Simulation summary

trigonal HfSeS [P3m1], Al(Hf) defect (site 1 of 2), sublattice concentration 1/8
functional: PBE+D3(BJ)
ΔE_sub: 2.77 eV

low cristobalite (silicon dioxide), (001) slab, 7.1 Å thick layer
functional: DFT (PBE)
mean nearest-neighbour distance: 1.589 Å
slab thickness d between the centres of the outermost atoms: 6.307 Å
shortest interatomic distance: 1.527 Å

tetragonal AgCuIn₄ [I422], (100) slab, 10.2 Å thick layer
functional: DFT (PBEsol)
electron work function: 4.03 eV

SnSi2Ge3 [I-4m2], neutral Sn-on-Ge antisite (next to 2 Si and 2 Sn), under +1% of biaxial strain in the (001) plane, 54-atom cell, from the pure elements
functional: RPBE
remark: doubtful: it includes the strain energy of another functional's geometry
defect formation enthalpy ΔH_f: 0.62 eV

Na2Mg2SbAs [Pmma]
functional: r2SCAN meta-GGA
remark: doubtful: it includes the strain energy of another functional's geometry
heat of formation: -0.72 eV per atom

zinc(II) oxide, thin (10-10)-oriented layer, t ≈ 11 Å, outermost Zn atoms replaced with Mg
functional: DFT (PBE)
E_vac − E_CBM: 3.86 eV

rhombohedral InGa₂AlSb₄ [R3m], (11-20) slab, 11.0 Å thick layer
functional: DFT (PBEsol)
E_vac − E_CBM: 4.13 eV

tetragonal trimagnesium diarsenide [P4₂/nmc]
functional: AM05
computed maximum bandgap in the neighbourhood of the Fermi energy: 1.392 eV
computed E_LUMO − E_HOMO: 1.392 eV
experimental value: Mg3As2 (cubic, Ia-3): band gap = 2.6 eV

Re2C [P63/mmc], Mn substituting for Re, 1 in 16
functional: DFT (PBEsol)
D(E) averaged from about 0.4 eV below to about 0.4 eV above E_F: 0.288 states/eV per atom

ZnTe [F-43m], (110) surface, 6.4 Å film
functional: DFT (PBEsol)
E_vac − E_CBM: 3.77 eV
experimental value: ZnTe (F-43m): electron affinity = 3.53 eV

trigonal tellurium, (0001) slab, 17.9 Å thick layer
functional: LAK
computed energy band gap: 0.00 eV
experimental value: bulk Te (P3121): band gap = 0.34 eV (crystalline Te)

baddeleyite (zirconium oxide), Zrᵢ (q = 0) defect, 24-atom supercell, O-rich conditions
functional: DFT (PBEsol)
remark: doubtful: it includes the strain energy of another functional's geometry
defect formation enthalpy ΔH_f: 13.87 eV

rhombohedral AlCu [R-3m], (10-10) slab, 7.1 Å thick layer
functional: DFT (PBEsol)
D(E) averaged from about 0.2 eV below to about 0.2 eV above E_F: 0.284 states/eV per atom

cubic Si₄Ge₃C [P-43m]
functional: LAK
D(E) averaged from about 0.4 eV below to about 0.4 eV above E_F: 0.030 states/eV per atom

monoclinic SnGeSiN₄ [Pm]
functional: DFT-LDA
computed maximum bandgap in the neighbourhood of the Fermi energy: 2.211 eV
computed E_LUMO − E_HOMO: 2.211 eV

hexagonal Ti₃Sn, (0001) slab, 7.1 Å thick layer
functional: DFT (PBE)
D(E) averaged from about 0.2 eV below to about 0.2 eV above E_F: 2.036 states/eV per atom

wurtzite ZnS [P63mc], (11-20) surface, 3.8 Å film
functional: PW91+U
valence band maximum below the vacuum level: 6.65 eV
experimental value: ZnS (phase not stated): ionisation energy = 7.5 eV

monoclinic Ge₂STe [Cm], V(Te) (q = 0) defect, periodic cell with 36 atoms
functional: DFT (PBE)
mean outward NN displacement Δr around the defect: -0.158 Å
maximum host-atom displacement: 0.596 Å

monoclinic Hf₂Zr₄C₃N₃ [C2/m]
functional: DFT (PBE)
D(E) averaged from about 0.4 eV below to about 0.4 eV above E_F: 0.259 states/eV per atom

triclinic Sc₂YInAl₂N₆ [P1], C(N) defect (site 2 of 6), 16.7% C doping
functional: HSE03
remark: doubtful
net spin magnetic moment per cell: 0.333 μ_B
highest spin magnetic moment among all atomic sites: 0.104 μ_B

monoclinic InAlO₃ [Cm]
functional: DFT (PBEsol)
maximum zone-centre phonon frequency ω_max of the modelled cell: 754.6 cm-1

tetragonal CaPd₂Ge₂ [I4/mmm], (100) slab, 6.5 Å thick layer
functional: r2SCAN meta-GGA
D(E) averaged from about 0.2 eV below to about 0.2 eV above E_F: 0.512 states/eV per atom

chalcopyrite CdGeAs2 [I-42d], (110) surface, 16.8 Å film
functional: DFT (PBEsol)
mean nearest-neighbour distance: 2.473 Å
slab thickness d between the centres of the outermost atoms: 15.69 Å
shortest interatomic distance: 2.338 Å

CeS [Fm-3m]
functional: DFT (PBE)
cell volume per atom: 23.0 Å³ per atom
experimental value: volume = 24.11 Å³/atom (diffraction)